Computed values

LDA predicts that ordered AgCl0.5Br0.5 (space group P3m1) has a volume per atom of 25 Å3/atom.

In the lab, Ti5Ge3 (P63/mcm) shows a volume of 16.06 Å³/atom (diffraction). PBEsol predicts that titanium germanide (Ti5Ge3) (space group P63/mcm) has a volume per atom of 16 Å3/atom.

PBE+U gives MnAs2PO9 (space group C2/c) a volume per atom of 14 Å3/atom.

MACE-MPA-0 (machine-learned potential) predicts that scandium copper indium oxide (ScCu2InO4) (space group C2/m) (+1% (010) biaxial strain) has a volume per atom of 14 Å3/atom.

r2SCAN gives ordered Sc0.75Al0.25N (space group Cmmm) a volume per atom of 11 Å3/atom.

PBE+D3(BJ) gives bismuth diselenide (space group C2/m) a volume per atom of 27 Å3/atom.

CHGNet 0.3.0 (machine-learned potential) gives filled skutterudite Os4EuSb12 a volume per atom of 25 Å3/atom.

r2SCAN gives InGaTe2 (space group I4/mcm) (+1.2% biaxial strain in the (001) plane) a volume per atom of 31 Å3/atom.

LDA gives tantalum platinum sulfide (TaPtS4) (space group P2/m) (pressurized to 2 GPa) a volume per atom of 18 Å3/atom.

As measured, Nb (Im-3m) at ambient pressure has a volume of 18.56 Å³/atom (diffraction). PET-OMAD-S (machine-learned potential) gives Nb (space group Im-3m) (at 16 GPa) a volume per atom of 16 Å3/atom.

Experimentally, LiBr (Fm-3m) has a volume of 20.81 Å³/atom (diffraction). PBEsol predicts that NaCl-type lithium bromide has a volume per atom of 20 Å3/atom.

BLYP gives barium strontium zirconium oxide (BaSrZr2O6) (space group P4/mmm) a volume per atom of 15 Å3/atom.

SevenNet-0 (machine-learned potential) gives ordered MnP0.5As0.5 (space group Pmc21) (-0.75% (001) biaxial strain) a volume per atom of 13 Å3/atom.

Measurements on AuAl2 (Fm-3m) find a volume of 18.00 Å³/atom (diffraction). rSCAN predicts that purple gold (AuAl2) has a volume per atom of 18 Å3/atom.

PBEsol gives Y3Hf3CoHg2 (space group Amm2) (-2.4% uniaxial strain along [010]) a volume per atom of 23 Å3/atom.

As measured, unstrained InP (F-43m) has a volume of 25.27 Å³/atom (diffraction). CHGNet 0.3.0 (machine-learned potential) gives indium monophosphide (+3% (001) biaxial strain) a volume per atom of 27 Å3/atom.

rigid-ion Morse (force field) gives chromium iron oxide (CrFeO3) (space group R3c) (+1% (0001) biaxial strain) a volume per atom of 10 Å3/atom.

r2SCAN gives PdNiGeSi (space group Pm) (at 6 GPa) a volume per atom of 14 Å3/atom.

MACE-MPA-0 (machine-learned potential) gives magnesium iron tin hydride (MgFeSn2H6) (space group Amm2) a volume per atom of 13 Å3/atom.

PBE predicts that lithium cobalt phosphide (LiCo6P4) (space group P-6m2) has a volume per atom of 11 Å3/atom.

Measurements on unstrained Ga2O3 (C2/m) find a volume of 10.44 Å³/atom (273 K, diffraction). GFN1-xTB (tight binding) predicts that gallium sesquioxide (space group R-3) ([0001] axis strained uniaxially by +1.2%) has a volume per atom of 11 Å3/atom.

PBEsol gives strontium cadmium sulfide (SrCd4S5) (space group R-3m) a volume per atom of 21 Å3/atom.

PBEsol predicts that Sr2BiTaO6 (space group Pmm2) (at 2 GPa) has a volume per atom of 16 Å3/atom.

vdW-DF-cx predicts that HfSnS4 (space group P-3m1) (+2.4% biaxial strain in the (0001) plane) has a volume per atom of 23 Å3/atom.